Calculated properties

[MACE-MPA-0 (machine-learned potential)] M-YTaO4 (space group C2/c), at 1.5 GPa: V/N = 12.5 Å3/atom; vs measured: YTaO4 (P2/c) at ambient pressure: volume = 12.22 Å³/atom (diffraction)